With PET-OMat-S (machine-learned potential), we obtain for La2Ge (space group P63/mmc, hexagonal) an elastic constant C44 of 27.84 GPa.
Calculations on Li3TaO4 (space group Pmn21, orthorhombic) (-0.5% [001] uniaxial strain) with r2SCAN yield a cell volume per atom of 11.1 Å3/atom. In the lab, unstrained Li3TaO4 (C2/c) shows a volume of 9.39 Å³/atom (diffraction).
With PBE, we obtain for Cr6Ir7In8Al8 (space group Fmm2, orthorhombic) a formation energy from the elements of -0.15 eV/atom.
Calculations on MgSiP2 (space group P3m1, trigonal) (keeping the MgSiAs2 lattice) with r2SCAN yield a nearest-neighbor distance averaged over all atoms of 2.337 angstrom and an average P-site bond length (4 nearest neighbors) of 2.499 angstrom.
Calculations on ordered Cd0.75Zn0.25S (space group Pm, monoclinic) (+0.5% (001) biaxial strain) with PBE yield a hole effective mass mh* harmonically averaged over directions of 0.341 m_0.
Calculations on NbMoSe4 (space group P-6m2, hexagonal) (-3.6% (0001) biaxial strain) with GFN1-xTB (tight binding) (remark: doubtful: it relaxed to a cell whose proportions differ from the given one's by over 8%) yield a cell volume per atom of 17.7 Å3/atom.
Calculations on W3MoSe4Te3S (space group Pm, monoclinic) (+3.38% [100]/[010] shear strain) with PBE+D3(BJ) (remark: doubtful) yield an electron band mass of 0.46 m_0.
Calculations on CoRuSi4 (space group I41/amd) with PBE yield a density of states within about 0.4 eV of the Fermi energy of 0.494 states/eV per atom.
With PBEsol, we obtain for GeSi2 (space group Cm) (-2% uniaxial strain along [100]) a cell volume per atom of 20.7 Å3/atom.
Calculations on GaAlNAs (space group P3m1, trigonal) ((0001) biaxial strain, ε∥ = +2%, ε⊥ = 0) with PBE yield a density of states within about 0.4 eV of the Fermi energy of 0.104 states/eV per atom, an elastic strain energy of 8.022 meV per atom and an average in-plane stress (tensile positive) of 3.664 GPa.
Calculations on InGa2Sb3 (space group P3m1) with PBEsol yield an a-axis length of 4.424 angstrom, a length of lattice vector c of 10.84 angstrom, a density ρ of 5.601 g/cm^3 and a nearest-neighbor distance averaged over all atoms of 2.674 angstrom.
Calculations on MgSnN2 (space group P3m1, trigonal) (-3% (0001) biaxial strain) with r²SCAN+D3(BJ) yield a lowest optical phonon frequency at Γ (imaginary shown as negative) of 118.3 cm⁻¹.